With r2SCAN+D3(BJ), we obtain for monoclinic C14H8N2 in P21, #4 (under 3 GPa) (remark: doubtful: this method may have relaxed the cell to another structure than the given one) an effective mass of electrons of 2.03 m_e.
Calculations on hexagonal Ba6InBiSb in P-6, #174 with DFT-HSE06 yield a calculated bandgap energy of 0.00 eV.
With DD-PBE0, we obtain for triclinic C3H7PO2 in P-1, #2 (under 1 GPa) a calculated direct gap Eg,dir of 7.450 eV.
With DFT-r2SCAN, we obtain for tetragonal Ta2Co in I4/mcm, #140 (uniaxial strain ε = -1.5% along [110]) a mean lateral strain ε_lat of 0.589 %.
Calculations on tetragonal KAuH3 in I4/mmm, #139 with DFT (LDA) (remark: doubtful) yield an effective mass of electrons of 0.23 m_e.
Calculations on orthorhombic Hf3NiO in Cmcm, #63 with DFT-r2SCAN yield an incompressibility of 178 GPa.
Calculations on Cu7Al in Fm-3m with DFT-PBEsol yield a density of states within about 0.2 eV of the Fermi energy of 0.255 states/eV per atom.
Calculations on trigonal InGa3P4 in P3m1, #156 ((10-10)-plane biaxial strain: -1%) with rev-vdW-DF2 yield a hole effective mass (harmonic mean over directions) of 0.260 m_e, a strain energy of 2.335 meV atom⁻¹ and a direction-averaged in-plane stress σip (positive for tension) of -1.654 GPa.
Calculations on cubic FeCo4Pt in F-43m, #216 with DFT-r2SCAN yield an average volume per atom of 12.0 Å^3/atom.
Calculations on monoclinic Pb2ZnNSb in P21/m, #11 with DFT-r2SCAN (remark: doubtful: it includes the strain energy of another functional's geometry) yield an E_f of 0.22 eV per atom.
Calculations on Cd3Se2Te in P31m with DFT-HSE06 yield a calculated direct gap Eg,dir of 1.317 eV.
Calculations on C26H18Se2 in P-1 (at 0.5 GPa) with TASK (remark: doubtful) yield a hole effective mass (harmonic mean over directions) of 3.646 m_e.
With WC, we obtain for orthorhombic Zr2Ru3PtSi2Ge in Amm2, #38 (remark: doubtful: it includes the strain energy of another functional's geometry) an E_f of -0.73 eV per atom.
Calculations on tetragonal SrCuSeF in P4/nmm, #129 with DFT-HSE06 yield an E_f of -2.23 eV per atom.
As measured, unstrained NbB (Cmcm) has a volume of 11.39 Å³/atom (diffraction). Calculations on CrB-type niobium monoboride in Cmcm, #63 ((001)-plane biaxial strain: +2.25%) with PET-MAD-S 1.6 (machine-learned potential) yield an average volume per atom of 11.9 Å^3/atom.
Calculations on trigonal CsKPb2As2 in P3m1, #156 with DFT-PBEsol yield a hole effective mass (harmonic mean over directions) of 0.388 m_e, a Hill-averaged shear modulus GH of 12.77 GPa, an aggregate Young's modulus Y (VRH) of 32.30 GPa, a stiffness matrix element C11 of 43.29 GPa and a stiffness matrix element C12 of 16.88 GPa.